First-principles data

A thin film exposing the (010) face of PbO2 (about 15 Å thick, with Se for the outermost O) was studied in r2SCAN, where its vacuum work function equals 5.50 eV.
Zr2Co (space group I4/mcm) was studied in PBEsol, where its mean atomic volume equals 17.7 Å^3/atom. As measured, Zr2Co (I4/mcm) has a volume of 18.62 Å³/atom (diffraction).
Within r2SCAN, La2Au2Al (space group P4/mbm) is found to have an a-axis lattice constant of 7.996 Å and a lattice constant c of 4.046 Å.
Within SG4, a neutral N-site vacancy (VN) in Ca2IrCuN (space group P4/mmm) (30-atom cell, from the pure elements) (remark: doubtful: it includes the strain energy of another functional's geometry) is found to have a defect formation energy of 2.95 eV.
CaCo2As2 (space group P4/nmm) was studied in optPBE-vdW, where its near-Fermi-level density of states (DOS, window half-width ≈ 0.2 eV) equals 0.611 states/eV per atom, its spin polarization near E_F equals 10.78 % and its maximum spin magnetic moment on a single atom equals 0.506 μ_B. As measured, CaCo2As2 (I4/mmm) has an ordered moment of 0.37 μB (for Co, 10 K, saturation magnetisation).
Within HSE06, the (11-20) surface of ScTlGeBr6 (space group P312) (3.5 Å film) is found to have a γ_surf of 0.12 J/m².
Li2BaSiTe4 (space group I-42m) was studied in HSE06, where its calculated minimum direct band gap equals 1.414 eV.
La6SnBi (space group P4/mmm) was studied in r2SCAN+SOC, where its near-Fermi-level density of states (DOS, window half-width ≈ 0.4 eV) equals 1.187 states/eV per atom.